{"compound": "Zr2BC", "space_group": "No. 166", "system": "tantalum-on-zirconium substitution, 1 in every 14 substituted", "method": "PBE", "substitution energy E_sub [eV]": -0.22}
{"compound": "InAlO3", "space_group": "No. 155", "method": "PBE+D3(BJ)", "remark": "doubtful", "harmonic mean of the directional hole effective masses [m_e]": 1.768}
{"compound": "Y3Sc2Al2N7", "space_group": "No. 160", "system": "sulfur-on-nitrogen substitution (site 2 of 7), 1 in every 21 substituted", "method": "r2SCAN", "remark": "doubtful", "substitution energy E_sub [eV]": 0.27}
{"compound": "B20 AlPt", "system": "neutral aluminum on the platinum site, Pt-rich environment, 32 atoms per supercell", "method": "PBE", "remark": "doubtful: it includes the strain energy of another functional's geometry", "formation energy E_f [eV]": 4.00}
{"compound": "Hf3SnO8", "space_group": "No. 71", "system": "aluminum-on-hafnium substitution (site 1 of 2), 1 in every 6 substituted", "method": "vdW-DF-cx", "remark": "doubtful: the moment doesn't fit the electron count, so bands are partly filled on this k-mesh", "total magnetization of the cell [μB]": 0.656, "max. atomic spin moment ms [μB]": 0.126}
{"compound": "Ta2NbWMo2 (010) surface", "space_group": "No. 35", "system": "9.2 Å slab", "method": "r²SCAN+D3(BJ)", "remark": "doubtful", "average DOS within approximately ±0.2 eV of the Fermi level [states/eV per atom]": 0.783}
{"compound": "Al6N5P", "space_group": "No. 156", "system": "neutral nitrogen vacancy defect (site 1 of 5), supercell of 36 atoms", "method": "PBEsol", "average displacement of first-nearest-neighbor atoms away from the defect site [angstrom]": 0.001, "maximum atomic displacement in the host lattice [angstrom]": 0.048}
{"compound": "AgCuF4 (001) surface", "space_group": "No. 14", "system": "5.3 Å slab", "method": "PET-MAD-S 1.6 (machine-learned potential)", "surface energy σ [J/m^2]": 0.23}
{"compound": "Sn3SiGe4", "space_group": "P3m1", "system": "Sb substituting for Si, 1 in 4", "method": "PBE", "remark": "doubtful: it includes the strain energy of another functional's geometry", "substitution energy E_sub [eV]": -0.10}
{"compound": "CaMgF4", "space_group": "P4/mmm", "method": "PBE", "ρ_calc [g/cm^3]": 3.190, "avg. NN distance rNN [angstrom]": 2.247, "mean bond length at the Ca site for 8-fold coordination [angstrom]": 2.334, "mean bond length at the Mg site for 8-fold coordination [angstrom]": 2.230}
{"compound": "Al2Ga2CO4", "space_group": "Cc", "method": "HSE06@PBE", "theoretical energy gap [eV]": 4.63}
{"compound": "KO4Cl (001) surface", "space_group": "No. 62", "system": "7.3 Å slab", "method": "PBE+D3(BJ)", "remark": "doubtful: it includes the strain energy of another functional's geometry", "surface energy σ [J/m^2]": 0.20}
{"compound": "MgZn3S4 (11-20) surface", "space_group": "No. 156", "system": "5.7 Å slab", "method": "HSE06@PBE", "theoretical energy gap [eV]": 4.05, "expt.": "Zn0.75Mg0.25S (alloy, P63mc): band gap 3.95 eV (film, 300 K, optical transmission)"}
{"compound": "indium nitride", "system": "(10-10) slab, ≈12-Å-thick layer", "method": "PBE0@PBE", "theoretical minimum direct band gap [eV]": 1.235}
{"compound": "Mo2AsP3", "space_group": "No. 8", "method": "LAK", "remark": "doubtful: it includes the strain energy of another functional's geometry", "formation enthalpy [eV/atom]": -0.30}
{"compound": "CaCo2S4", "space_group": "No. 227", "method": "PBEsol", "atomic volume [Å³ per atom]": 17.7}